Simulation summary

a test of r2SCAN+U+rVV10's magnetic order (no splitting calculated) run on tetragonal CsMo₂Br₇ (cesium molybdenum bromide) [I4₁/amd] (remark: not an altermagnet) finished: HSE06-calculated average altermagnetic (AM) splitting of opposite-spin bands = 0.000 eV
DFT-r2SCAN run on tetragonal BiTi₁₁N₁₁ (bismuth titanium nitride) [P4/nmm], (001) surface finished: surface energy σ = 0.07 J m⁻²
DFT-r2SCAN run on trigonal Bi₂O₃ (bismuth oxide) [P3₁], spin-paired calculation finished: volume = 17.4 Å^3/atom; vs experimental value: Bi2O3 (P-421c): volume = 16.88 Å³/atom (diffraction)
DFT-r2SCAN run on L10 FePt [P4/mmm] finished: volume = 13.9 Å^3/atom; vs experimental value: volume = 13.80 Å³/atom (diffraction)
r2SCAN+U run on cubic RbFe₃O₅ (rubidium iron oxide) [Fm3̄] finished: density = 3.71 g/cm^3, energy relative to competing phases = 148 meV atom⁻¹
r2SCAN+U run on La2VO5 [P21/c] finished: calculated band gap Eg = 1.36 eV
DFT-r2SCAN run on LiCl [P63mc] finished: energy of the rocksalt phase relative to this phase = -1 meV atom⁻¹
r2SCAN+rVV10 run on YWSbO7 [P-1] finished: density = 6.99 g/cm^3, cohesive energy (E_coh) = 6.10 eV per atom
DFT-r2SCAN run on trigonal CaMn₂Co₅ intermetallic [P3̄m1] (remark: the magnetic order is undecided) finished: net magnetization = 2.02 μB per atom
r2SCAN+rVV10 run on rhombohedral Ga₂SeTe [R3m] finished: bulk modulus = 29 GPa
DFT-r2SCAN run on orthorhombic HfNb₃S₂ (hafnium niobium sulfide) [Pmma] finished: formation energy = -0.93 eV per atom
DFT-r2SCAN run on monoclinic YInW₂N₆ (yttrium indium tungsten nitride) [C2], spin-paired calculation finished: volume = 14.2 Å^3/atom
r2SCAN+U run on triclinic NiO₆SiW [P1] finished: volume = 11.8 Å^3/atom
DFT-r2SCAN run on tetragonal HoCrCoSi₂ (holmium chromium cobalt silicide) [P4/nmm] finished: formation energy = -0.66 eV per atom
r2SCAN+rVV10 run on TiTeF8 [I-4] finished: formation energy = -2.95 eV per atom
DFT-PBEsol run on Li2CuScN2 [R-3m] finished: density = 4.10 g/cm^3, energy relative to competing phases = 134 meV atom⁻¹
r2SCAN+U run on orthorhombic Pt₂CrTiO₆ (platinum chromium titanium oxide) [Cmmm] finished: density = 8.68 g/cm^3, energy relative to competing phases = 190 meV atom⁻¹, density of states at the Fermi level = 0.30 per eV per atom
r2SCAN+rVV10 run on triclinic O₆Sb₂TiZn [P1̄] finished: volume = 13.5 Å^3/atom
r2SCAN+rVV10 run on Cu2AgP2 [I4/mmm] finished: net magnetization = 0.00 μB per atom
DFT-r2SCAN run on orthorhombic CrMn₂Pd intermetallic [Pmma] finished: largest site-resolved magnetic moment = 4.12 μ_B, magnetisation μ0M = 0.00 T, abs(P(EF)) = 0.00 %
r2SCAN+rVV10 run on hexagonal Na₂HgGe (sodium mercury germanide) [P6₃/mmc] finished: volume = 23.1 Å^3/atom
DFT-r2SCAN run on triclinic BO₅SiY [P1̄] finished: density = 4.78 g/cm^3, cohesive energy (E_coh) = 6.78 eV per atom
r2SCAN+U run on trigonal Ca₂FeLaMn₂O₉ [P3̄c1] finished: volume = 11.0 Å^3/atom
r2SCAN+U+rVV10 run on VMoF8 [P-1] finished: volume = 14.1 Å^3/atom
the RPA on formation and cohesion (on r2SCAN's orbitals) run on monoclinic B₄N₄Se₃ [P2] finished: ΔEf^RPA = -0.93 eV per atom, RPA cohesive energy = 5.34 eV per atom
r2SCAN+rVV10 run on monoclinic Zr₃Se₅ (zirconium selenide) [P2₁] finished: net magnetization = 0.00 μB per atom
DFT-r2SCAN run on orthorhombic LaYTiO₅ (lanthanum yttrium titanium oxide) [Pnma] finished: density = 5.13 g/cm^3, energy relative to competing phases = 9 meV atom⁻¹
DFT-r2SCAN run on hexagonal CuZr₂N₃ (copper zirconium nitride) [P6₃/mmc], (101̄0) surface finished: VBM depth below vacuum = 4.21 eV
DFT-r2SCAN run on orthorhombic MnCoRu₆ intermetallic [Pmm2] finished: rigidity modulus = 147 GPa, elastic modulus (E) = 368 GPa
r2SCAN+U+rVV10 run on monoclinic Fe₆GaMnO₁₈Sc₄ [P2₁/c] finished: volume = 10.8 Å^3/atom
r2SCAN+U+rVV10 run on rhombohedral Mg₂MnSnO₆ (magnesium manganese tin oxide) [R3] (remark: the magnetic order is undecided) finished: net magnetization = 0.00 μB per atom
DFT-r2SCAN run on monoclinic GaHf₂InMn₆Zr₂ [P2] finished: rigidity modulus = 79 GPa, elastic modulus (E) = 186 GPa